Task: estimate the PBEsol result for Al2In2SrBaTe8 (#89).
Answer: volume 35 Å³/atom

Task: estimate the PET-OMat-S (machine-learned potential) result for Al2La2Ge (#63).
Answer: volume 26 Å³/atom

Task: estimate the PBEsol result for Mn3Fe2Co2 (R-3m).
Answer: volume 10 Å³/atom

Q: What does r2SCAN+rVV10 give for Fe2PtPdNi2 (P4/mmm)?
A: The volume is 13 Å³/atom.

Task: estimate the r2SCAN result for Dy2O2S (#164).
Answer: volume 16 Å³/atom

Q: What does r2SCAN+D3(BJ) give for NbTaHfTe6 (#8)?
A: The volume is 28 Å³/atom.

Task: estimate the r2SCAN+SOC result for Nb3MoRu (Cmcm).
Answer: volume 17 Å³/atom

Task: estimate the MACE-MPA-0 (machine-learned potential) result for Ca4PBr5 (#12).
Answer: volume 32 Å³/atom

Task: estimate the r2SCAN result for Ga3Al3Cu2La2 (#5).
Answer: volume 19 Å³/atom

Task: estimate the PBEsol result for WS3 (P4/nmm).
Answer: volume 29 Å³/atom

Q: What does PBEsol give for CaGeO3 (#140)?
A: The volume is 10 Å³/atom.
As measured, CaGeO3 (Pnma) has a volume of 10.32 Å³/atom (diffraction).

Task: estimate the SevenNet-0 (machine-learned potential) result for Zr4ZnCdO (P-1) (remark: doubtful: it relaxed to a cell whose proportions differ from the given one's by over 8%).
Answer: volume 19 Å³/atom